r2SCAN run on MgSn6O12 (space group R-3) finished: E_form = -1.74 eV atom⁻¹
r²SCAN+rVV10 run on thallium copper selenide (TlCuSe4) (space group Pna21, orthorhombic) finished: E_form = -0.17 eV atom⁻¹
HSE06 run on LiZrPtIn (space group F-43m) finished: E_form = -0.92 eV atom⁻¹
r2SCAN run on Pd-Au-Zn compound Pd2AuZn (space group P4/mmm, tetragonal) finished: E_form = -0.40 eV atom⁻¹
r2SCAN run on IrSi3As3 (space group P21, monoclinic) finished: E_form = -0.30 eV atom⁻¹
r²SCAN+rVV10 run on CuAu-I ordered InGaAs2 (space group P-4m2, tetragonal) finished: E_form = -0.38 eV atom⁻¹
r2SCAN run on Th2C3 (space group I-43d) finished: E_form = -0.38 eV atom⁻¹
r2SCAN run on CaGeO3 (space group I41/a, tetragonal) finished: E_form = -2.54 eV atom⁻¹; vs observed: CaGeO3 (P-1): formation enthalpy = -1280 kJ/mol (298 K, thermochemical tables)